Compound	Space group	System	Method	Result	experiment
TaTe4	P4/mcc	-	DFT-HSE06	calculated energy gap 0.00 eV	band gap 0 eV (metallic, no gap)
AlGaS2Te	Imm2	-	DFT-r2SCAN	calculated largest E_g near the Fermi energy 2.360 eV; calculated HOMO-LUMO energy gap ΔE_HL 2.360 eV	-
double perovskite O6Sr2WZn	P21/c	-	DFT (LDA)	unit cell dimension a 5.561 Å; lattice parameter b 5.548 Å; cell length c 9.599 Å; ρ 7.156 g/cm³; mean nearest-neighbor separation 2.043 Å; angle β between the conventional lattice vectors a and c 125.4 °	a = 5.63, b = 5.606 Å (powder X-ray diffraction, on the paper's own axes)
zincblende GeSn(1 1 0) slab	-	4.4 Å film with H-terminated surfaces	r2SCAN+rVV10	conduction band minimum below the vacuum level 3.41 eV	-